Simulation summary

Task: estimate the r²SCAN result for ZrSiO₄ (space group I4̄m2).
Answer: formation energy -3.25 eV per atom
In experiments on ZrSiO4 (I41/amd), the formation enthalpy is -2035 kJ/mol (powder, 298 K, oxide melt solution calorimetry).

Task: estimate the GGA-PBEsol result for wulfenite (PbMoO₄) (space group I4₁/a).
Answer: density 6.917 g/cm³, mean distance to the nearest neighbour 1.915 Å, lattice constant a 5.429 Å, lattice constant c 11.96 Å and mean distance from Pb to its 8 nearest neighbours 2.603 Å
Experiment gives it a density of 6950 kg/m³ (scheelite, 298 K) and a = 5.427, c = 12.092 Å (scheelite, 300 K, powder x-ray diffraction).

Task: estimate the PBEsol0 result for Sr₂AuAs (space group R3̄m) (remark: doubtful: it includes the strain energy of another functional's geometry).
Answer: energy relative to the Fm-3m structure 67.58 meV/atom

Task: estimate the r²SCAN result for WMo₂ (space group P1̄) (+3% (010) biaxial strain).
Answer: density of states within about 0.2 eV of the Fermi level 0.540 states/eV per atom, energy relative to the unstrained cell 40.79 meV/atom and mean in-plane stress, positive in tension 13.18 GPa

Task: estimate the LDA result for ordered MgS₀.₅Te₀.₅ (space group P3m1).
Answer: volume 27.2 Å³ per atom

Q: What does MACE-MPA-0 (machine-learned potential) give for Mg₂V₄CN (space group P3̄m1) (remark: without LO-TO splitting)?
A: The highest zone-center phonon frequency is 586 cm⁻¹.

Q: What does LDA give for S (space group Cmme) (pressurized to 1 GPa) (remark: without LO-TO splitting)?
A: The highest zone-center phonon frequency is 728 cm⁻¹.
Experiment gives S (Fddd) at ambient pressure a highest zone-centre phonon of 476.8 cm⁻¹ (vibrational spectroscopy below 20 K).

Task: estimate the r²SCAN result for BaCaAuAs (space group F4̄3m) (lattice parameters set to BaCaAuSb values).
Answer: mean distance to the nearest neighbour 3.429 Å and mean distance from the As site to its 8 nearest neighbours 3.429 Å

Q: What does r²SCAN+rVV10 give for MgHfIrZn (space group F4̄3m)?
A: The formation energy is -0.56 eV per atom.

Q: What does HSE give for BaPtSe6 (space group P-1)?
A: The density is 4.841 g/cm³, the mean distance to the nearest neighbour is 2.486 Å, the lattice constant a is 5.905 Å, the lattice constant b is 6.164 Å, the lattice constant c is 8.034 Å and the mean distance from the Se site to its first shell of neighbours is 2.387 Å.

Q: What does LDA give for SnPtS2Te2 (space group P2/m) (-3.6% uniaxial strain along [100]) (remark: doubtful: it relaxed to a cell whose proportions differ from the given one's by over 8%)?
A: The density of states within about 0.2 eV of the Fermi level is 0.352 states/eV per atom, the energy relative to the unstrained cell is 1.999 meV/atom and the uniaxial stress, positive in tension is -0.640 GPa.

Q: What does GGA-PBEsol give for Ta₂Nb (space group I4/mmm) (remark: without LO-TO splitting)?
A: The highest zone-center phonon frequency is 183 cm⁻¹.

Q: What does PET-MAD-S 1.6 (machine-learned potential) give for ZnCd₃SeTe₃ (space group Pmm2) (remark: without LO-TO splitting)?
A: The highest zone-center phonon frequency is 187 cm⁻¹.

Q: What does HSE give for Ti₂Rh₄Ni₂B (space group I4/mmm)?
A: The formation energy is -0.75 eV per atom.

Task: estimate the r²SCAN result for δ-AuSn (space group P6₃/mmc) (-2.4% (0001) biaxial strain).
Answer: lowest optical phonon at the zone centre (negative if imaginary) 58.19 cm⁻¹

Task: estimate the r²SCAN result for HfTaTi₄ (space group C2/m).
Answer: density 8.418 g/cm³, mean distance to the nearest neighbour 2.716 Å and mean distance from Ta to its 14 nearest neighbours 3.028 Å

Task: estimate the r²SCAN result for TaAu (space group P4/mmm) (3 + 3 superlattice).
Answer: resistivity times mean free path, ρλ (along c) 23.39 10⁻¹⁶ Ω m²

Q: What does LDA give for Ca₂PtO₄ (space group Cmmm) (remark: doubtful: it includes the strain energy of another functional's geometry)?
A: The formation energy is -2.40 eV per atom.

Q: What does SOGGA give for Nb₆RhGa (space group Pm3̄)?
A: The density of states within about 0.2 eV of the Fermi level is 1.160 states/eV per atom.

Task: estimate the HSE result for In₂Al₂P₃As (space group R3m) (remark: doubtful: it includes the strain energy of another functional's geometry).
Answer: formation energy -0.48 eV per atom

Task: estimate the r²SCAN result for Sc₂RuNi (space group P4/mmm) (pressurized to 5 GPa).
Answer: lowest optical phonon at the zone centre (negative if imaginary) 149.7 cm⁻¹

Task: estimate the r²SCAN0+SOC result for Rb₂KInI₄ (space group P2/m).
Answer: theoretical band gap 4.46 eV

Q: What does r²SCAN give for Rb2K2BeAsP (space group R3m) (-2% uniaxial strain along [11-20])?
A: The energy relative to the unstrained cell is 1.096 meV/atom and the uniaxial stress, positive in tension is -0.499 GPa.

Task: estimate the optB88-vdW result for CsCl-type RuAl.
Answer: volume 13.6 Å³ per atom
Experiment gives RuAl (Pm-3m) a volume of 13.39 Å³/atom (diffraction).